When trigonal SiGe3 (P3m1) (biaxial ε∥ = -0.75%, (0001) plane) is calculated with DFT (PBEsol), the volume is 22 Å³/atom. When monoclinic AlB5P6 (Cm) is calculated with DFT (PBE), the volume is 13 Å³/atom. When plattnerite (PbO2) is calculated with DFT-LDA, the volume is 14 Å³/atom. Experiment gives it a volume of 13.88 Å³/atom (diffraction). We ran PW91 on tetragonal Be12Ni (I4/mmm) and found that its volume is 8 Å³/atom. We ran DFT (PBE) on orthorhombic Ta2Se5 (Cmmm) (at 1 GPa) and found that its volume is 28 Å³/atom. We ran SevenNet-l3i5 (machine-learned potential) on ramsdellite MnO2 (Pnma) (biaxial ε∥ = -1.5%, (001) plane) and found that its volume is 11 Å³/atom. In the lab, unstrained MnO2 (Pnma) shows a volume of 9.96 Å³/atom (diffraction). When trigonal Co2CuAg (P3m1) is calculated with EAM (force field), the volume is 13 Å³/atom. We ran PET-OMat-S (machine-learned potential) on Cu4GaVO8 (I-4m2) and found that its volume is 12 Å³/atom. We ran DFT-LDA on B2 NiGa and found that its volume is 12 Å³/atom. In the lab, NiGa (Pm-3m) shows a volume of 12.02 Å³/atom (diffraction). When Mo2Se3Te (P-6m2) (P3m1 order with 15% unlike pairs) is calculated with DFT-LDA, the volume is 21 Å³/atom. We ran PW91 on rhombohedral In7P3Sb4 (R3m) and found that its volume is 32 Å³/atom. When 1T-ZrSe2 (P-3m1) is calculated with rev-vdW-DF2, the volume is 25 Å³/atom. We ran MACE-MPA-0 (machine-learned potential) on Mg3ZnO4 (Cmmm) and found that its volume is 10 Å³/atom. We ran DFT (PBEsol) on hexagonal Ni4In (P-6m2) and found that its volume is 13 Å³/atom. We ran PET-OMAD-S (machine-learned potential) on CdBe3SSe3 (R3m) and found that its volume is 19 Å³/atom. We ran DFT (PBE) on MgCdCo4O8 (F-43m) and found that its volume is 10 Å³/atom.